DFT results

Crystal & Space group & Case & Functional & Remark & Result & lab value \\
\hline
trigonal Al$_4$TeSe$_2$S & #156 & - & PBE+D3(BJ) & - & K$_0$ 30 GPa & - \\
cubic rubidium manganese fluoride & - & - & PET-OMat-S+D3(BJ) (machine-learned potential) & - & volume per atom 15.7 Å3/atom & - \\
tetragonal WMoRuO$_9$ & #99 & -1% isotropic strain within the (110) plane & PBEsol & - & out-of-plane strain normal to (110) 0.796 % & - \\
rhombohedral MgZnSi$_2$O$_6$ & #146 & - & LDA & - & directionally averaged hole effective mass (harmonic mean) 2.137 m_0 & - \\
orthorhombic HfTi$_3$O$_8$ & #21 & uniaxially strained by -1.2% along [010] & GFN1-xTB (tight binding) & - & calculated E$_g$ 1.61 eV & - \\
hexagonal Cd$_3$B$_2$Sn$_3$C$_2$ & #187 & - & PBE & - & ΔH$_f$ 0.93 eV/atom & - \\
cubic strontium titanate & - & - & PBEsol & without LO-TO splitting & highest phonon wavenumber at q = 0 (without LO–TO splitting) 535 1/cm & highest zone-centre phonon 546 cm⁻¹ (cubic perovskite, earlier experimental reports) \\
monoclinic Ir$_2$B$_3$ & #12 & uniaxially strained by +1.5% along [001] & r2SCAN & - & volume per atom 10.2 Å3/atom & - \\